1. Pb4SSeTe2 [C2/m], (010) surface, 11.0 Å film: PET-OMAD-S (machine-learned potential) surface energy 0.47 J/m²
2. (010) InAlN2 surface [Cm], thickness t = 6.6 Å: BLYP+D3 ionization potential 5.01 eV
3. Ta2NbN3 [P3], neutral vacancy on the niobium sublattice (V_Nb) (3-fold site), 36-atom supercell, referenced to the pure elements: r2SCAN meta-GGA defect formation energy 4.89 eV
4. Li2LaAl [Fm-3m], neutral vacancy on the lanthanum sublattice (V_La), 32-atom supercell: r2SCAN meta-GGA density of states within about 0.4 eV of the Fermi level 0.478 states/eV per atom
5. Ga2TeSe [R3m], sheet, 2 layers: DFT-LDA cleavage energy 0.17 J/m²
6. PdPb2 [I4/mcm]: PET-MAD-S 1.6 (machine-learned potential) volume 23.6 Å³ per atom [experimental value: volume 22.95 Å³/atom (diffraction)]
7. (11-20) YScInN3 surface [P3m1], thickness t = 8.3 Å: GGA-PBEsol computed band gap 0.80 eV
8. SnSi2 [P3m1]: r2SCAN meta-GGA lattice constant a 4.097 Å, lattice constant c 20.37 Å
9. (001) alpha-Fe surface, thickness t = 4.2 Å: GGA-PBE work function 3.33 eV [experimental value: work function 4.67 eV ((001) face)]
10. ScSbSe2Te [R3m], free-standing 2D crystal, thickness 1 layer: r2SCAN meta-GGA (remark: doubtful: it includes the strain energy of another functional's geometry) energy of formation -1.00 eV per atom
11. Hf2TiS3Se3 [Cm], sheet, 1 layer: r2SCAN+D3(BJ) mean distance to the nearest neighbour 2.525 Å, height between the outermost atoms 3.081 Å, lattice constant a 3.626 Å, lattice constant b 18.84 Å
12. cubic BaCl2 [Fm-3m], (111) surface, 16.7 Å film: DFT-LDA ionization potential 7.30 eV
13. Pt2TiAl6 [C2/m]: GGA-PBE density of states within about 0.4 eV of the Fermi level 0.604 states/eV per atom
14. InGaTe2, free-standing 2D crystal: GGA-PBE (remark: doubtful: it includes the strain energy of another functional's geometry) energy of formation -0.34 eV per atom
15. (100) In3Ga2Sb5 surface [C2], thickness t = 10.1 Å: GGA-PBEsol electron affinity 4.05 eV
16. GeS, free-standing 2D crystal: GGA-PBEsol (remark: doubtful: it relaxed to a cell whose proportions differ from the given one's by over 8%) highest zone-centre vibration of the computed cell 328.3 cm⁻¹
17. AlN [Fm-3m], aluminum-site gallium (Ga_Al), 1-in-27 replacement: GGA-PBE lattice constant a 4.077 Å, mean distance from the doped site to its 6 nearest neighbours 2.077 Å, change in volume per atom 0.605 %
18. Cr2SeTe [P4mm], free-standing 2D crystal, thickness 1 layer: GGA-PBEsol largest spin moment on one atom 0.424 μB
19. Hf4ZrN5 [Immm]: LAK (remark: doubtful: it includes the strain energy of another functional's geometry) energy of formation -1.81 eV per atom
20. WMoS2Se2 [P3m1]: HSEsol computed widest gap near the Fermi level 1.190 eV, computed gap between filled and empty levels 1.190 eV [experimental value: WMoS2Se2 (alloy, P63/mmc): optical gap 1.74 eV (nanostructure, UV-Vis absorbance)]
21. SnGeSi [P3m1], germanium-site bismuth (Bi_Ge) (next to 3 Ge and 1 Sn), 1-in-8 replacement: DFT-LDA density of states within about 0.4 eV of the Fermi level 0.132 states/eV per atom
22. BN [P-6m2], sheet, 4 layers: GLLB-SC mean electron mass 0.55 electron masses
23. AgBiOCl2 [Cmcm], free-standing 2D crystal, 2 layers thick: r2SCAN+D3(BJ) mean distance to the nearest neighbour 2.426 Å, height between the outermost atoms 11.20 Å, mean spacing of the layers 6.537 Å
24. SnO2, (110)-cut slab, with a thickness of about 7 Å: HSEsol electron affinity 5.13 eV
25. (001) B31 MnP surface, thickness t = 8.8 Å: DFT-LDA work function 5.03 eV
26. Ti4PtNi3Si4 [Pm], neutral vacancy on the nickel sublattice (V_Ni) (site 1 of 3), 24-atom supercell: GGA-PBEsol density of states within about 0.4 eV of the Fermi level 0.594 states/eV per atom
27. ScIn3O6 [R3], neutral In vacancy (site 1 of 3), 30-atom cell: DFT-LDA net spin moment of the cell 3 μB, largest spin moment on one atom 0.589 μB
28. SrZn2Ag [P4/mmm]: GGA-PBEsol lattice constant a 3.436 Å, lattice constant c 7.024 Å, density 6.532 g/cm³, mean distance to the nearest neighbour 2.827 Å, shortest distance between two atoms 2.635 Å
29. MgHgZnS3 [P3m1], (11-20) surface, 7.9 Å film: PET-MAD-S 1.6 (machine-learned potential) surface energy 0.42 J/m²
30. (101) CdIn2Se4 surface [I-42m], thickness t = 5.2 Å: PBE+D3 (remark: doubtful: it includes the strain energy of another functional's geometry) surface energy 0.51 J/m²
31. B20 RhSi [P213], (001) surface, 9.4 Å film: HSE06 hybrid DFT work function 4.70 eV
32. AgAuF4 [Fmmm], silver-site lead (Pb_Ag), 1-in-4 replacement: SevenNet-l3i5 (machine-learned potential) substitution energy -3.40 eV